{"compound": "TiMo2", "space_group": "Fmmm", "system": "titanium-site zirconium, x_Zr = 8.33%", "method": "GGA-PBEsol", "electronic DOS in a window of about ±0.4 eV centered on the Fermi energy [states/eV per atom]": 0.963}
{"compound": "AgNO2 (silver nitrite)", "space_group": "Imm2", "system": "freestanding sheet, layer count 3", "method": "HSE06@PBE", "IP [eV]": 7.4}
{"compound": "GeSi5", "space_group": "P2/m", "method": "GGA-PBEsol", "unit-cell parameter a [Å]": 5.461, "lattice constant b [Å]": 3.870, "unit-cell parameter c [Å]": 11.62, "lattice parameter β (conventional cell) [°]": 90.02}
{"compound": "ZnHgTe2", "space_group": "R3m", "system": "(11-20) facet, 6.8 Å slab", "method": "GGA-PBE", "IP [eV]": 5.1}
{"compound": "Bi2O2ClBr", "space_group": "P2_1/m", "system": "freestanding sheet, layer count 1", "method": "PBEsol+D3(BJ)", "IP [eV]": 7.2}
{"compound": "ZnO (zinc oxide)", "system": "oxygen-site nitrogen, substitution level 1/18", "lab value": "undoped ZnO (wurtzite, P63mc): band gap 3.37 eV", "method": "r²SCAN+D3(BJ)-ATM", "calculated maximum gap around the Fermi energy [eV]": 0.967, "calculated HOMO-LUMO energy gap ΔE_HL [eV]": 0.000}
{"compound": "InGa3P2Sb2", "space_group": "Fmm2", "method": "PET-MAD-S 1.6 (machine-learned potential)", "G_Hill [GPa]": 33.35, "Young's modulus (Voigt–Reuss–Hill average) [GPa]": 83.88, "highest Gamma-point phonon wavenumber of the calculated cell [cm⁻¹]": 324.7, "excess enthalpy over a mechanical mixture of P-4m2 In2PSb and P-4m2 Ga2PSb [meV per atom]": 11.57, "polycrystalline Poisson's ratio ν (Hill average)": 0.258, "Vickers hardness H_V from an empirical formula [GPa]": 5.036}
{"compound": "Ga5AlAs6", "space_group": "Pm", "system": "neutral interstitial lithium atom, 24-atom host supercell", "method": "r²SCAN", "maximum change in position of a host atom [Å]": 0.076}
{"compound": "InGaS2", "space_group": "Pmn2_1", "system": "(100) facet, 3.8 Å slab", "method": "WC", "IP [eV]": 5.5}
{"compound": "WMoTe4", "space_group": "Pm", "method": "PBE+D3(BJ)", "electronic DOS in a window of about ±0.4 eV centered on the Fermi energy [states/eV per atom]": 0.333}
{"compound": "ZrSe3 (zirconium triselenide)", "space_group": "P2_1/m", "lab value": "volume 23.89 Å³/atom (diffraction)", "method": "rev-vdW-DF2", "V/N [Å³ per atom]": 24}
{"compound": "CsLiH4SO5", "space_group": "Cm", "system": "neutral O vacancy (site 3 of 4), 24-atom cell, from the pure elements", "method": "GGA-PBE", "defect formation enthalpy ΔH_f [eV]": 3.5}
{"compound": "CaCd2C3N6", "space_group": "C2/m", "system": "O substituting for N (site 1 of 2), 5.56% O", "method": "r²SCAN", "calculated maximum gap around the Fermi energy [eV]": 2.703, "calculated HOMO-LUMO energy gap ΔE_HL [eV]": 0.000}
{"compound": "Mg2Hg2S3Se", "space_group": "R3m", "system": "(11-20) surface, 10.5 Å film", "method": "PBE+D3(BJ)", "IP [eV]": 5.9}
{"compound": "InGa4Sb5", "space_group": "R3m", "system": "(11-20) facet, 6.6 Å slab", "method": "GGA-PBEsol", "avg. NN distance r_NN [Å]": 2.665, "distance between the top and bottom atomic planes of the slab [Å]": 5.234, "shortest nearest-neighbor distance [Å]": 2.631}
{"compound": "hexagonal La2O3", "space_group": "P-3m1", "system": "(0001) surface, 12.4 Å film", "method": "PBE+D4", "IP [eV]": 5.6}
{"compound": "YFeNi2Pt2", "space_group": "Amm2", "method": "r²SCAN", "remark": "doubtful: it includes the strain energy of another functional's geometry", "excess enthalpy over a mechanical mixture of P-6m2 YFeNi4 and P-6m2 YFePt4 [meV per atom]": -131.3}
{"compound": "MgZnAl4O8", "space_group": "F-43m", "method": "rigid-ion Morse (force field)", "aggregate shear-wave velocity V_S [km/s]": 4.502, "Θ_D (elastic) [K]": 713.2}
{"compound": "Sr3Ca4La", "space_group": "Im-3m", "method": "r²SCAN", "E_form [eV/atom]": 0.1}
{"compound": "TlBi2", "space_group": "P6/mmm", "method": "PET-OMAD-S (machine-learned potential)", "V/N [Å³ per atom]": 30}
{"compound": "InAl2P2As", "space_group": "Imm2", "method": "GGA-PBE", "calculated E_g^dir [eV]": 1.247}
{"compound": "Li2TiMoO6", "space_group": "R3", "method": "GW (G0W0 from PBEsol)", "calculated E_gap [eV]": 4.0}
{"compound": "Nb4TiN5", "space_group": "I4/mmm", "system": "(110) facet, 8.8 Å slab", "method": "GGA-PBE", "vacuum work function [eV]": 3.1}
{"compound": "FeTi2S2Se2", "space_group": "C2/m", "system": "(001) facet, 10.5 Å slab", "method": "GGA-PBE", "remark": "doubtful", "vacuum work function [eV]": 4.8}